Formula; Symmetry; Theory; Remark; Maximum zone-center phonon frequency (no LO-TO splitting) [cm-1]; experiment
Sc7Au8YS16; Pm, monoclinic; r2SCANh; without LO-TO splitting; 403; -
Al2LiO4H; R-3m, rhombohedral; r2SCAN; without LO-TO splitting; 1560; -
WTe2; P6_3/mmc, hexagonal; HSE06+D3; without LO-TO splitting; 264; -
Ti3FeBiBa3O12; R3m, rhombohedral; PBEsol+U; without LO-TO splitting; 762; -
Ca2B2O5; P2_1/c, monoclinic; r2SCAN; without LO-TO splitting; 1495; -
Li2CN2; R-3; r2SCAN; without LO-TO splitting; 2127; Li2CN2 (I4/mmm): highest zone-centre phonon 2035 cm⁻¹ (powder, diffuse-reflectance FTIR)
ErCsO2; I-42d, tetragonal; PBE0; without LO-TO splitting; 708; -
ZnGeAsP; Cc, monoclinic; r2SCANh; without LO-TO splitting; 384; -
TaGa2LiN4; Pc, monoclinic; r2SCAN; without LO-TO splitting; 846; -
Nb4Ti4Ba4KRb3O24; R3m, rhombohedral; r2SCAN; without LO-TO splitting; 829; -
NbNaO3; R-3, rhombohedral; r2SCANh; without LO-TO splitting; 825; -
GaGeSi3As; P212121; r2SCANh; without LO-TO splitting; 493; -
Si2B7P7; R3m, rhombohedral; r2SCAN; without LO-TO splitting; 794; -
TaScCa2O6; P-1, triclinic; r2SCAN; without LO-TO splitting; 835; -
As2Se2S; R-3m, rhombohedral; HSE06+D3; without LO-TO splitting; 282; -
SnTi3Cu4Na8O16; P-1, triclinic; r2SCAN+U; without LO-TO splitting; 655; -